Simulation summary

r²SCAN with spin–orbit coupling run on Ba1 F4 O1 Ti1 [No. 57] finished: valence spin splitting = 0.00 meV, valence spin splitting coefficient α = 0.00 eV Å, conduction spin splitting = 0.00 meV, conduction spin splitting coefficient α = 0.00 eV Å
DFT-r2SCAN run on Ga1 P1 Rh2 [No. 14] finished: permittivity at 633 nm (ε1) = 8.9, permittivity at 633 nm (ε2) = 18
r²SCAN+rVV10 shifted to the HSE06 gap run on InSn3Cl7 [C2/m] finished: refractive index at long wavelengths = 2.27, electronic permittivity = 5.13, refractive index at 589 nm = 2.40, birefringence at long wavelengths = 0.118, birefringence at 589 nm = 0.162, Abbe number = 12
DFT-HSE06 run on Cl6 Li1 Lu1 Rb2 [No. 225] finished: calculated least direct gap = 6.74 eV, calculated band gap with spin-orbit coupling = 6.66 eV
r²SCAN+rVV10 run on As1 Ca2 O1 Sb1 Sr2 [No. 107] finished: formation energy = -1.96 eV per atom
DFT-r2SCAN run on MgGa2Ge2 [P-3m1] finished: formation energy = -0.03 eV per atom
DFT-r2SCAN run on Na1 O4 P1 Ra1 [No. 156] finished: hole mass (in the ab plane) = 2.4 m_e, hole mass (along c) = 29 m_e
DFT-r2SCAN run on AuZr2O2 [I4/mmm] finished: permittivity at 633 nm (ε1) = -3.2, permittivity at 633 nm (ε2) = 5.7
DFT-r2SCAN run on Ga3 La6 Zn1 [No. 11] finished: volume = 28.3 Å³ per atom
DFT-r2SCAN run on Cu1 Fe4 Nb1 [No. 216] finished: net magnetic moment = 1.27 μB per atom
DFT-r2SCAN run on CeY3N4 [Cmmm] finished: resistivity times mean free path along worst axis = 43.9 ×10⁻¹⁶ Ω m²
r²SCAN+rVV10 run on cotunnite-type PbBr2 [Pnma] finished: calculated least direct gap with spin-orbit coupling = 3.00 eV [experiment: optical gap = 3.93 eV (8 K, two-photon excitation spectroscopy)]